[DFT-PBEsol] alpha-LFP: cell volume per atom = 10 Å^3/atom [observed: volume 10.39 Å³/atom (293 K, diffraction)]
[BEEF-vdW] BaV2O6·H2O [P212121]: formation energy = -2.3 eV/atom
[r2SCANh] sellaite (magnesium fluoride), on the r2SCAN structure: calculated E_g = 9.2 eV [observed: band gap 12.4 eV (reflectance)]
[r2SCAN+D3] polydymite (trinickel tetrasulfide) (remark: D3 may have made this false): unit cell dimension a = 9.371 Å [observed: a = 9.48 Å]
[rVV10] Fe₃Al (triiron aluminide) [Fm3̄m]: spin magnetic moment of Fe = 2.34 μB [observed: ordered moment 1.5 μB (for Fe)]
[PBEsol, Reuss's bound at 300 K, on the crystal relaxed again in that] PbCrO4 [P21/c]: incompressibility = 37 GPa [observed: bulk modulus 57 GPa (powder, 295 K, X-ray diffraction in a diamond cell)]
[AM05] monticellite (calcium magnesium orthosilicate) [Pnma]: polycrystalline shear modulus G = 55.6 GPa, polycrystalline elastic modulus E = 141 GPa, polycrystalline Poisson's ratio ν = 0.271, elastic tensor component C11 = 148 GPa, elastic tensor component C12 = 72.3 GPa, elastic tensor component C13 = 57.0 GPa [observed: shear modulus 55.2 GPa (monticellite (olivine), single crystal, 298 K, isotropic average)]
[DFT-r2SCAN] C14 ScFe2 [P63/mmc]: cohesive energy (E_c) = 4.60 eV/atom
[DFT-PBE] sulvanite (Cu₃VS₄): formation energy = -0.6 eV/atom
[DFT-HSE06] Re₃B [Cmcm]: formation energy = -0.3 eV/atom
[DD-r2SCANH with spin-orbit coupling] NbI₅ (niobium pentaiodide) [P1̄], on the r2SCAN+rVV10 structure: calculated minimum direct band gap = 1.27 eV
[r2SCANh] Cs2AgVS4 [Fddd]: calculated E_g = 2.3 eV